Calculated properties

Crystal; Space group; expt.; Method; Cell volume per atom [A^3/atom]
Sc5Se7; C2/m; -; r2SCAN; 22.2
Sm4PdO7; P-1; -; r2SCAN; 14.3
tetragonal ZrO2; -; volume 11.13 Å³/atom (diffraction); PBE0; 11.2
Ca2Cd3Se4S; I-4m2; -; HSE06; 30.7
Zr8C4O3; R-3m; -; r2SCAN; 13.5
La3CS2; Fddd; -; r2SCAN; 24.2
MgAl2S4; Pnma; volume 19.10 Å³/atom (diffraction); r²SCAN+rVV10; 19.0
β-Li3PO4; -; volume 9.72 Å³/atom (diffraction); r2SCAN; 9.6